Simulation summary

We ran r²SCAN on CuMn2Cr2Se6 in R-3, rhombohedral and found that its volume per atom is 19.7 Å^3/atom. When Ca2PdN2 in Cmc2_1, orthorhombic is calculated with HSEsol, the volume per atom is 13.8 Å^3/atom. We ran r2SCANh on TiSi2O6 in C2, monoclinic and found that its volume per atom is 14.2 Å^3/atom. We ran PBE on Ce2Ir6B3 in Pmm2 and found that its volume per atom is 14.4 Å^3/atom. When Li4BeN2 in Cm is calculated with r²SCAN, the volume per atom is 8.5 Å^3/atom. When cubic Ca2Sn in Fm-3m, cubic is calculated with PBE, the volume per atom is 36.1 Å^3/atom. We ran r2SCAN+rVV10 on LaBiOSe2 in P21/m and found that its volume per atom is 24.9 Å^3/atom. When CsAs4O6F in Amm2, orthorhombic is calculated with rev-vdW-DF2, the volume per atom is 19.3 Å^3/atom. We ran r2SCAN+rVV10 on Li5AgS3 in Imm2, orthorhombic and found that its volume per atom is 15.9 Å^3/atom. We ran r²SCAN on CdGeO3 in C222, orthorhombic and found that its volume per atom is 16.0 Å^3/atom. Experimentally, CdGeO3 (C2/c) has a volume of 13.41 Å³/atom (diffraction). When CaMg3Mn4O12 in Im-3, cubic is calculated with r2SCAN+U, the volume per atom is 9.5 Å^3/atom. We ran r²SCAN on K2TaWO6 in I4/mmm, tetragonal and found that its volume per atom is 12.4 Å^3/atom.